{"compound": "TaSe2", "space_group": "P6_3/mmc", "method": "DFT-LDA", "mean density of states in a window of roughly ±0.2 eV centred on E_F [states/eV per atom]": 0.823}
{"compound": "BiVS4", "space_group": "P2/m", "method": "DFT-LDA", "remark": "doubtful: the average over energy may be far from the value at the Fermi level itself, and can even change the other way", "mean density of states in a window of roughly ±0.2 eV centred on E_F [states/eV per atom]": 0.358}
{"compound": "PtAl2", "space_group": "I4/mmm", "system": "on the lattice of CoAl2", "method": "DFT (PBEsol)", "stiffness matrix element C44 [GPa]": 140.4}
{"compound": "AuIn2", "space_group": "P-3m1", "method": "DFT (PBEsol)", "stiffness matrix element C13 [GPa]": 58.24, "stiffness matrix element C33 [GPa]": 118.6, "stiffness matrix element C44 [GPa]": 21.52, "ν_H": 0.378, "polycrystalline longitudinal sound velocity [km s⁻¹]": 2.632, "transverse elastic wave velocity in the polycrystal [km s⁻¹]": 1.165}
{"compound": "MgCd3Sn2O6", "space_group": "P3m1", "method": "DFT (PBEsol)", "volume [Å3/atom]": 16.4}
{"compound": "cubic BaZrO3", "space_group": "Pm-3m", "system": "at 4 GPa", "method": "MACE-MPA-0 (machine-learned potential)", "minimum optical phonon frequency ω_min at the Γ point (imaginary modes negative) [cm-1]": 106.3}
{"compound": "S", "space_group": "P3_121", "system": "+1.6% biaxial strain in the (11-20) plane", "method": "r²SCAN+D4", "ΔE vs. the undeformed cell [meV atom⁻¹]": 2.819, "mean in-plane stress (negative in compression) [GPa]": 1.107}
{"compound": "LaNbO4", "space_group": "P-4m2", "system": "on the lattice of YNbO4", "method": "SCAN", "calculated E_g [eV]": 1.51, "experiment": "unstrained LaNbO4 (monoclinic fergusonite, C2/c): band gap = 4.35 eV (powder, UV-vis diffuse reflectance)"}
{"compound": "ordered Sn0.125Si0.375Ge0.5", "space_group": "Pmm2", "system": "-1% biaxial strain in the (001) plane", "method": "PET-OMat-S (machine-learned potential)", "ΔE vs. the undeformed cell [meV atom⁻¹]": 1.689, "mean in-plane stress (negative in compression) [GPa]": -1.160}
{"compound": "Cs2VPbI6", "space_group": "Fm-3m", "method": "revPBE", "directional harmonic mean hole mass ⟨1/m_h*⟩⁻¹ [m_e]": 4.118, "largest atomic spin magnetic moment [μ_B]": 2.990}
{"compound": "Ni3Sn2Bi2", "space_group": "Cm", "method": "DFT (PBE)", "lattice constant a [angstrom]": 12.69, "unit-cell parameter b [angstrom]": 4.144, "cell length c [angstrom]": 5.469, "crystallographic density D_x [g/cm³]": 9.889, "mean nearest-neighbour distance [angstrom]": 2.646, "β angle of the conventional unit cell [degrees]": 103.9}
{"compound": "Fe6MnPt", "space_group": "P4/mmm", "method": "DFT (PBEsol)", "mean density of states in a window of roughly ±0.2 eV centred on E_F [states/eV per atom]": 1.081, "spin polarization ratio near the Fermi energy [%]": 9.64, "largest atomic spin magnetic moment [μ_B]": 2.549}
{"compound": "V2TaNbO8", "space_group": "C222", "method": "DFT (PBE)", "mean density of states in a window of roughly ±0.4 eV centred on E_F [states/eV per atom]": 0.487, "spin polarization ratio near the Fermi energy [%]": 89.32, "largest atomic spin magnetic moment [μ_B]": 1.767}
{"compound": "TiSSe", "space_group": "P3m1", "method": "DFT-LDA", "mean density of states in a window of roughly ±0.2 eV centred on E_F [states/eV per atom]": 0.270, "mean Fermi velocity ⟨v_F⟩ [10⁵ m/s]": 3.708}
{"compound": "Pb5Si3C4", "space_group": "Pm", "method": "DFT (PBE)", "crystallographic density D_x [g/cm³]": 6.971, "mean nearest-neighbour distance [angstrom]": 2.084, "lattice constant a [angstrom]": 6.616, "unit-cell parameter b [angstrom]": 3.849, "cell length c [angstrom]": 10.99, "β angle of the conventional unit cell [degrees]": 95.90}
{"compound": "ordered Ge0.5Si2.5N4", "space_group": "I-4", "system": "+2% biaxial strain in the (110) plane, other dimensions held", "method": "r2SCAN meta-GGA", "mean in-plane stress (negative in compression) [GPa]": 12.03}
{"compound": "calcite-type GaBO3", "space_group": "R-3c", "system": "-1% uniaxial strain along [1-100]", "method": "PET-OMAD-S (machine-learned potential)", "ΔE vs. the undeformed cell [meV atom⁻¹]": 0.901, "applied uniaxial stress (σ > 0 for tension) [GPa]": -3.305}
{"compound": "TiNbAl6", "space_group": "C2/m", "method": "DFT (PBEsol)", "distance from aluminum to the closest atom in its first coordination shell [angstrom]": 2.688, "d_max from Al to its first coordination shell [angstrom]": 2.894}
{"compound": "Co2Ag2In3Al3", "space_group": "Pm", "system": "-1.5% biaxial strain in the (001) plane", "method": "vdW-DF-C09", "volume [Å3/atom]": 17.5}
{"compound": "Ti2SiC", "space_group": "P-6m2", "method": "DFT-LDA", "heat of formation [eV per atom]": -0.57}
{"compound": "AlN", "system": "+0.8% uniaxial strain along [0001]", "method": "DFT (PBE)", "remark": "without LO-TO splitting", "top zone-centre optical mode [cm-1]": 700, "experiment": "AlN (F-43m): highest zone-centre phonon = 646 cm⁻¹ (film, infrared spectroscopic ellipsometry)"}
{"compound": "Pb2Bi2Se5", "space_group": "P-3m1", "method": "r²SCAN+rVV10", "volume [Å3/atom]": 29.0}
{"compound": "ordered MgS0.2Te0.8", "space_group": "R3m", "method": "MACE-MPA-0 (machine-learned potential)", "minimum optical phonon frequency ω_min at the Γ point (imaginary modes negative) [cm-1]": 25.68}
{"compound": "Co3NiAl4", "space_group": "Im-3m", "method": "DFT (PBE)", "mean density of states in a window of roughly ±0.2 eV centred on E_F [states/eV per atom]": 0.541, "spin polarization ratio near the Fermi energy [%]": 33.39, "largest atomic spin magnetic moment [μ_B]": 0.320}